{"compound": "orthorhombic Sc2Ni2Si", "space_group": "Immm, orthorhombic", "method": "r2SCAN meta-GGA", "lattice constant a [Å]": 3.909, "unit-cell parameter b [Å]": 4.971, "c-axis lattice parameter [Å]": 7.856, "mass density [g/cm³]": 5.120, "average nearest-neighbor distance [Å]": 2.483, "shortest Ni nearest-neighbour distance [Å]": 2.338}
{"compound": "Al4P3As", "space_group": "Amm2", "system": "-3% biaxial strain in the (010) plane", "method": "r2SCAN meta-GGA", "lattice constant a [Å]": 3.789, "unit-cell parameter b [Å]": 7.969, "c-axis lattice parameter [Å]": 10.71, "mass density [g/cm³]": 2.832, "average nearest-neighbor distance [Å]": 2.343, "shortest Al nearest-neighbour distance [Å]": 2.332}
{"compound": "tetragonal B2PAs", "space_group": "P-4m2, tetragonal", "system": "at 4 GPa", "method": "r2SCAN meta-GGA", "lattice constant a [Å]": 3.266, "c-axis lattice parameter [Å]": 4.624, "mass density [g/cm³]": 4.294, "average nearest-neighbor distance [Å]": 1.984, "shortest As nearest-neighbour distance [Å]": 2.036, "longest As bond length in the first coordination shell [Å]": 2.036}
{"compound": "orthorhombic Sr2SiS4", "space_group": "Ama2, orthorhombic", "lab value": "Sr2SiS4 (monoclinic, P21/m): density 3.18 g/cm³ (direct density measurement)", "method": "HSE06 hybrid DFT", "lattice constant a [Å]": 9.793, "unit-cell parameter b [Å]": 10.23, "c-axis lattice parameter [Å]": 7.111, "mass density [g/cm³]": 3.092, "average nearest-neighbor distance [Å]": 2.344}
{"compound": "trigonal Ga2Al2N3P", "space_group": "P3m1, trigonal", "system": "uniaxial [1-100] strain of +0.8%", "method": "DFT (PBEsol)", "lattice constant a [Å]": 3.306, "c-axis lattice parameter [Å]": 10.93, "mass density [g/cm³]": 4.295, "average nearest-neighbor distance [Å]": 1.982, "shortest P nearest-neighbour distance [Å]": 2.210, "longest P bond length in the first coordination shell [Å]": 2.378}
{"compound": "Al2CO", "space_group": "R-3m", "system": "at 12 GPa", "lab value": "Al2CO (wurtzite, P63mc) at ambient pressure: density 3.09 g/cm³ (X-ray density)", "method": "r2SCAN meta-GGA", "lattice constant a [Å]": 3.007, "c-axis lattice parameter [Å]": 28.70, "mass density [g/cm³]": 3.633, "average nearest-neighbor distance [Å]": 1.912, "shortest O nearest-neighbour distance [Å]": 1.848, "longest O bond length in the first coordination shell [Å]": 1.957}
{"compound": "trigonal InAl5AsSb5", "space_group": "P3m1, trigonal", "system": "(11-20)-plane biaxial strain: +1.5%", "method": "HSE06 hybrid DFT", "lattice constant a [Å]": 4.396, "c-axis lattice parameter [Å]": 21.63, "mass density [g/cm³]": 4.334, "average nearest-neighbor distance [Å]": 2.645, "shortest As nearest-neighbour distance [Å]": 2.482, "longest As bond length in the first coordination shell [Å]": 2.689}
{"compound": "trigonal SrAg2S2", "space_group": "P-3m1, trigonal", "method": "DFT (PBEsol)", "lattice constant a [Å]": 4.220, "c-axis lattice parameter [Å]": 6.889, "mass density [g/cm³]": 5.743, "average nearest-neighbor distance [Å]": 2.671}
{"compound": "hexagonal Al", "space_group": "P-62m, hexagonal", "lab value": "Al (cubic, Fm-3m): density 2.7 g/cm³ (293 K)", "method": "r2SCAN meta-GGA", "lattice constant a [Å]": 7.731, "c-axis lattice parameter [Å]": 2.832, "mass density [g/cm³]": 2.751, "average nearest-neighbor distance [Å]": 2.752}
{"compound": "orthorhombic W5Ag", "space_group": "Cmmm, orthorhombic", "system": "(001)-plane biaxial strain: +1%", "method": "r2SCAN meta-GGA", "lattice constant a [Å]": 4.598, "unit-cell parameter b [Å]": 9.423, "c-axis lattice parameter [Å]": 4.529, "mass density [g/cm³]": 17.38, "average nearest-neighbor distance [Å]": 2.724, "shortest W nearest-neighbour distance [Å]": 2.691}
{"compound": "orthorhombic CaLaNi2Si4", "space_group": "Amm2, orthorhombic", "system": "(100)-plane biaxial strain: +1%", "method": "r2SCAN meta-GGA", "lattice constant a [Å]": 3.984, "unit-cell parameter b [Å]": 4.199, "c-axis lattice parameter [Å]": 16.85, "mass density [g/cm³]": 4.814, "average nearest-neighbor distance [Å]": 2.521, "shortest Si nearest-neighbour distance [Å]": 2.297}
{"compound": "2H-WS2", "space_group": "P63/mmc", "system": "+2% uniaxial strain along [1-100]", "lab value": "unstrained WS2 (C7, P63/mmc): density 7.5 g/cm³; unstrained WS2 (P63/mmc): a = 3.159 Å (synchrotron powder XRD)", "method": "r²SCAN+D3(BJ)", "lattice constant a [Å]": 3.213, "c-axis lattice parameter [Å]": 12.36, "mass density [g/cm³]": 7.544, "average nearest-neighbor distance [Å]": 2.405, "shortest S nearest-neighbour distance [Å]": 2.405, "longest S bond length in the first coordination shell [Å]": 2.422}
{"compound": "cubic CsCdCl3", "space_group": "Pm-3m, cubic", "lab value": "a = 5.2 Å (diffraction); CsCdCl3 (P63/mmc): density 3.96 g/cm³ (single crystal, measured density)", "method": "r2SCAN meta-GGA", "lattice constant a [Å]": 5.264, "mass density [g/cm³]": 4.003, "average nearest-neighbor distance [Å]": 2.850}
{"compound": "cubic CuGaAl", "space_group": "F-43m, cubic", "method": "r2SCAN meta-GGA", "lattice constant a [Å]": 5.719, "mass density [g/cm³]": 5.690, "average nearest-neighbor distance [Å]": 2.477, "shortest Cu–X distance (X any atom) [Å]": 2.477}
{"compound": "cubic ReO3", "lab value": "a = 3.75 Å (cubic DO9 perovskite-like, 12 K, neutron powder diffraction), density 7.43 g/cm³", "method": "r2SCAN meta-GGA", "lattice constant a [Å]": 3.746, "mass density [g/cm³]": 7.396, "average nearest-neighbor distance [Å]": 1.873, "shortest Re–X distance (X any atom) [Å]": 1.873}
{"compound": "hexagonal SiSn", "space_group": "P-6m2, hexagonal", "method": "HSE06 hybrid DFT", "lattice constant a [Å]": 4.227, "c-axis lattice parameter [Å]": 6.978, "mass density [g/cm³]": 4.516, "average nearest-neighbor distance [Å]": 2.483, "shortest Si nearest-neighbour distance [Å]": 2.368, "longest Si bond length in the first coordination shell [Å]": 2.597}
{"compound": "tetragonal K2Ba2BiSb", "space_group": "P-4m2, tetragonal", "method": "HSE06 hybrid DFT", "lattice constant a [Å]": 5.873, "c-axis lattice parameter [Å]": 16.62, "mass density [g/cm³]": 3.961, "average nearest-neighbor distance [Å]": 3.591}
{"compound": "CsNaS", "space_group": "P4/nmm", "lab value": "a = 4.821, c = 7.856 Å (diffraction)", "method": "DFT (PBEsol)", "lattice constant a [Å]": 4.746, "c-axis lattice parameter [Å]": 7.819, "mass density [g/cm³]": 3.544, "average nearest-neighbor distance [Å]": 3.062}
{"compound": "monoclinic HgZnCdSe3", "space_group": "Cc, monoclinic", "system": "uniaxial [010] strain of -2%", "method": "HSE06 hybrid DFT", "lattice constant a [Å]": 7.406, "unit-cell parameter b [Å]": 12.51, "c-axis lattice parameter [Å]": 7.395, "mass density [g/cm³]": 6.348, "average nearest-neighbor distance [Å]": 2.529, "shortest Zn nearest-neighbour distance [Å]": 2.462}
{"compound": "monoclinic Be2Zn2TeSe3", "space_group": "Pm, monoclinic", "system": "(100)-plane biaxial strain: -1%", "method": "r2SCAN meta-GGA", "lattice constant a [Å]": 6.476, "unit-cell parameter b [Å]": 3.844, "c-axis lattice parameter [Å]": 6.718, "mass density [g/cm³]": 5.098, "average nearest-neighbor distance [Å]": 2.324, "shortest Se nearest-neighbour distance [Å]": 2.250}
{"compound": "monoclinic MgV2O6", "space_group": "C2/m, monoclinic", "system": "(001)-plane biaxial strain: +1.6%", "lab value": "MgV2O6 (monoclinic brannerite-type, C2/m): a = 9.296, b = 3.5, c = 6.741 Å (powder XRD, on the paper's own axes)", "method": "r2SCAN meta-GGA", "remark": "doubtful: this method may have relaxed the cell to another structure than the given one", "lattice constant a [Å]": 9.913, "unit-cell parameter b [Å]": 3.499, "c-axis lattice parameter [Å]": 6.931, "mass density [g/cm³]": 3.108, "average nearest-neighbor distance [Å]": 1.734, "shortest O nearest-neighbour distance [Å]": 1.628}
{"compound": "GeTiO4", "space_group": "Cc", "system": "-1% biaxial strain in the (100) plane", "method": "r2SCAN meta-GGA", "remark": "doubtful", "lattice constant a [Å]": 5.656, "unit-cell parameter b [Å]": 9.386, "c-axis lattice parameter [Å]": 9.046}
{"compound": "rock-salt TaC", "space_group": "Fm-3m, cubic", "lab value": "a = 4.455 Å (rock-salt (B1), most probable value of several determinations), density 14.48 g/cm³ (fcc)", "method": "r2SCAN meta-GGA", "lattice constant a [Å]": 4.462, "mass density [g/cm³]": 14.42, "average nearest-neighbor distance [Å]": 2.231, "shortest C nearest-neighbour distance [Å]": 2.231, "longest C bond length in the first coordination shell [Å]": 2.231}
{"compound": "Ta2WSi6", "space_group": "C222", "method": "r2SCAN meta-GGA", "lattice constant a [Å]": 4.708, "unit-cell parameter b [Å]": 8.239, "c-axis lattice parameter [Å]": 6.518, "mass density [g/cm³]": 9.382, "average nearest-neighbor distance [Å]": 2.547}